Ho4ScO5Br5 (P4/ncc) was studied in HSE06 hybrid DFT (remark: 4f levels left out), where its calculated least direct gap equals 5.56 eV.

Within r²SCAN0, Ba2MgCl6 (P-31m) is found to have a calculated least direct gap of 7.06 eV, a density of 3.06 g/cm³ and an energy above competing phases of 167 meV/atom.

In the lab, LiAlSe2 (Pna21) shows a band gap of 3.6 eV (powder, optical band gap). LiAlSe2 (I-42d) was studied in HSE06 hybrid DFT, where its calculated least direct gap equals 3.97 eV.

Within HSEsol, KLiS (P4/nmm) is found to have a calculated least direct gap of 4.23 eV, a density of 2.07 g/cm³ and an energy above competing phases of -41 meV/atom.

As measured, LiN3 (C2/m) has a density of 1.83 g/cm³ (monoclinic). lithium azide (LiN3) was studied in HSE06 hybrid DFT, where its calculated least direct gap equals 5.60 eV, its density equals 1.84 g/cm³ and its energy above competing phases equals 89 meV/atom.

Within HSE06 hybrid DFT, Na2Zn(SeO4)2·2H2O (P-1) is found to have a calculated least direct gap of 5.68 eV.

Within HSE06 hybrid DFT, Ho2(BF4)3F3 (R3c) (remark: 4f levels left out) is found to have a calculated least direct gap of 9.41 eV.

Within HSE06 hybrid DFT, Nb3Br7 (I4/mmm) is found to have a calculated least direct gap of 0.54 eV.